Computed values

Formula	Symmetry	Case	Functional	Remark	Result	measured
AuAl	P2₁/m, no. 11	-	revPBE+D3(BJ)	doubtful: it relaxed to a cell whose proportions differ from the given one's by over 8%	formation energy -0.38 eV/atom	AuAl (β): formation enthalpy = -77.4 kJ/mol
InGa₂AlO₆	R3, no. 146	ordering with R3 symmetry, 50% of pairs unlike	DFT-PBE	-	energy relative to the R3 order with 100% unlike pairs 8.928 meV/atom	-
TiTa	Cmmm, no. 65	+1% (010) biaxial strain	PET-OMAD-S (machine-learned potential)	-	volume 17.1 Å³/atom	-
W₃MoSe₄Te₄	Pm, no. 6	[001]–[010] shear strain: +3.6%	r2SCAN+rVV10	-	calculated band gap 0.00 eV	-
Ga2PAs	C2	on the lattice of In2PAs	GFN1-xTB (tight binding)	without LO-TO splitting	highest zone-center phonon frequency 254 cm-1	-
CaTiO₃	P4mm, no. 99	with the lattice vectors of PbTiO₃	GLLB-SC	-	calculated band gap 4.33 eV	unstrained CaTiO3 (Pnma): band gap = 3.4 eV (single crystal)
ZrTiSi₂	Pmn2₁, no. 31	uniaxial strain ∥ [100]: +3%	DFT-PBE	-	lattice constant a 3.839 Å; lattice constant b 6.686 Å; lattice constant c 5.164 Å; density 4.893 g/cm³; mean distance to the nearest neighbour 2.570 Å; shortest distance from Ti to its first shell of neighbours 2.615 Å	-
NbMo₂Se₄	C2/m, no. 12	uniaxial strain ∥ [001]: +3%	DFT-PBE	-	calculated band gap 0.00 eV	-
SnGeSb₂Te₅	Cm, no. 8	uniaxial strain ∥ [001]: +2%	DFT (LDA)	-	volume 31.3 Å³/atom	-
Li₅SbO₅	C2/m, no. 12	-	DFT-PBEsol	-	calculated smallest direct gap 3.374 eV	-
Fe₄AsPCl₂	P4mm, no. 99	AFM stacking of FM (100) layers	vdW-DF-cx	-	net magnetic moment 0.11 μB/atom	-
MnFe2Al	I4/mmm	at 12 GPa	DFT-PBEsol	-	change in volume -4.625 %	-
Ba₃ZnP₂S	P4/mmm, no. 123	pressurized to 1.5 GPa	PBE0	-	calculated smallest direct gap 2.066 eV	-
wurtzite BeO	-	uniaxial strain ∥ [11-20]: +1%	DFT-PBEsol	-	mean transverse strain -0.202 %	-
Ni3Al	P4/mmm	on the lattice of Cu3Al	DFT (LDA)	-	density of states within about 0.2 eV of the Fermi level 0.988 states/eV per atom; mean Fermi velocity 2.199 10⁵ m/s; spin polarisation near the Fermi level -48.51 %; largest spin moment on one atom 0.240 μB	unstrained Ni3Al (cubic Cu3Au type (L1_2), Pm-3m): ordered moment = 0.075 μB (for Ni, magnetisation)
zinc-blende SiGe	-	-	WC	-	calculated smallest direct gap 1.504 eV	-